| Compound | Symmetry | System | Method | Remark | Result | experimental value |
|---|---|---|---|---|---|---|
| Zn<sub>3</sub>PIBr<sub>2</sub> | No. 6 | - | HSE06 | - | theoretical E<sub>g</sub> 2.83 eV | - |
| Na2CaSiO4 | P213 | - | r2SCAN | without LO-TO splitting | maximum zone-center phonon frequency (no LO-TO splitting) 1011 cm⁻¹ | - |
| AlPN<sub>2</sub> | No. 9 | temperature: 300, bands: hse06, carriers: holes, doping: 19 | perturbation theory (r2SCAN) | - | electronic dielectric constant supplied to AMSET 4.4 | - |
| silver bromide (AgBr) | No. 194 | - | r2SCAN, of the electrons alone | - | refractive index 2.286; double refraction 0.130 | AgBr (Fm-3m): refractive index = 2.253 (at 589.3 nm) |
| CdIBr | No. 12 | - | r2SCAN+rVV10 | - | maximum zone-center phonon frequency without the nonanalytic correction 193 cm⁻¹ | - |
| Bi2S2IBr | Pmm2 | - | HSE06+D3 | - | average volume per atom 31.1 Å^3/atom | - |
| Ba<sub>3</sub>CaBr<sub>8</sub> | No. 215 | - | r2SCAN+rVV10 | - | E<sub>compound</sub> − E<sub>competing</sub> phases 51 meV per atom | - |
| CsLiBr<sub>2</sub> | No. 129 | - | DD-RSH-CAM with spin-orbit coupling | - | theoretical DD-RSH-CAM minimum direct gap minus fundamental gap 0.16 eV | - |